Simulation summary

cristobalite-type BAsO4 (I-4) by DFT-PBE -> calculated minimum direct energy gap 4.92 eV
NiMo2O7 (R-3) by r2SCAN+U -> calculated minimum direct energy gap 3.60 eV
TaBr₄ (tantalum(IV) bromide) (No. 12) by DFT-HSE06 -> calculated minimum direct energy gap 1.89 eV
NaCuHf₂Se₅ (No. 63) by DFT-HSE06 -> calculated minimum direct energy gap 1.26 eV
Pb3V2O8 (R-3m) by DFT-HSE06 -> calculated minimum direct energy gap 4.36 eV
LiV₄O₄F (No. 11) by r2SCAN+rVV10 -> calculated minimum direct energy gap 1.78 eV
Li₃VO₄ (trilithium vanadate) (No. 121) by DFT-HSE06 -> calculated minimum direct energy gap 5.81 eV; vs expt.: Li3VO4 (Pmn21): optical gap 3.87 eV (single crystal, UV-visible transmission edge)
Na₄IrO₄ (No. 47) by DFT-r2SCAN -> calculated minimum direct energy gap 0.45 eV
Be3CH2 (P-62m) by DFT-HSE06 -> calculated minimum direct energy gap 2.33 eV
CaBiF₆ (No. 148) by DFT-r2SCAN -> calculated minimum direct energy gap 2.80 eV
ZnIn₃AsS₄ (No. 1) by DFT-HSE06 -> calculated minimum direct energy gap 2.14 eV
Lu2WO6 (Fddd) by DFT-HSE06 -> calculated minimum direct energy gap 4.49 eV
CsBi₂O₅F (No. 109) by DFT-HSE06 -> calculated minimum direct energy gap 0.91 eV
Cu₂HgHfTe₄ (No. 144) by HSEsol -> calculated minimum direct energy gap 1.95 eV, calculated E_g (with SOC) 1.83 eV, crystal density 7.32 g/cm³, formation energy ΔE_cp relative to the most competing phases 39 meV/atom
RbIO₃ (rubidium iodate) (No. 160) by DFT-r2SCAN -> calculated minimum direct energy gap 3.23 eV; vs expt.: optical gap 4.0 eV (at an unstated temperature)
RbBi₂F₇ (No. 35) by DFT-HSE06 -> calculated minimum direct energy gap 5.75 eV
B₂H₅Cl (No. 11) by DFT-HSE06 -> calculated minimum direct energy gap 6.34 eV
KOH·4H₂O (No. 35) by DFT-r2SCAN -> calculated minimum direct energy gap 5.11 eV
MgZrF6 (Fm-3m) by PBE0 -> calculated minimum direct energy gap 10.02 eV, crystal density 2.99 g/cm³, formation energy ΔE_cp relative to the most competing phases -48 meV/atom
SrGa₂N₂ (No. 166) by DFT-r2SCAN -> calculated minimum direct energy gap 1.19 eV
SrMgSnTe4 (I222) by DFT-HSE06 -> calculated minimum direct energy gap 1.54 eV
Ca₇Sb₃ON (No. 63) by r2SCAN+rVV10 -> calculated minimum direct energy gap 1.08 eV
Mn₂GeO₄ (manganese(II) orthogermanate) (No. 227) by r2SCAN+U -> calculated minimum direct energy gap 1.52 eV
zinc-blende aluminium antimonide by DFT-HSE06 -> calculated minimum direct energy gap 2.31 eV, calculated E_g (with SOC) 1.54 eV; vs expt.: smallest direct gap 2.3 eV, band gap 1.62 eV (cubic, 298 K)